Calculated properties

According to DFT-HSE06, SrLa2Y2O7 (space group #36) has a computed bandgap of 5.81 eV. At the r²SCAN+rVV10 level, Gd3NCl6 (space group #2) shows a computed bandgap of 3.43 eV. At the DFT-HSE06 level, RbNaS (space group P4/nmm) shows a computed bandgap of 3.38 eV. According to DFT-HSE06, cobalt blue (CoAl2O4) has a computed bandgap of 5.10 eV. In the lab, CoAl2O4 (Fd-3m) shows a band gap of 3.9 eV (powder, nanostructure, diffuse reflectance). According to r²SCAN+rVV10, NaPr2RuO6 (space group #14) (remark: 4f levels left out) has a computed bandgap of 1.45 eV. At the DFT-HSE06 level, scheelite-type calcium selenate shows a computed bandgap of 5.78 eV. At the HSE06 with spin-orbit coupling level, BaPd3P2 (space group C2/m) shows a computed bandgap of 0.00 eV. According to DFT-HSE06, manganese metastannate (space group #161) has a computed bandgap of 1.94 eV. At the DFT-HSE06 level, CdAl4Sb4S (space group #82) shows a computed bandgap of 1.67 eV. According to DFT-r2SCAN, Ti2Si (space group #189) has a computed bandgap of 0.00 eV. According to DFT-HSE06, Al4SiO8 (space group P21) has a computed bandgap of 6.09 eV. As measured, Al4SiO8 (mullite, Pbam) has a band gap of 7.7 eV (single crystal, electron energy loss). At the HSE06 with spin-orbit coupling level, emplectite (BiCuS2) shows a computed bandgap of 1.08 eV. Experiment gives it a band gap of 1.65 eV (approximate value).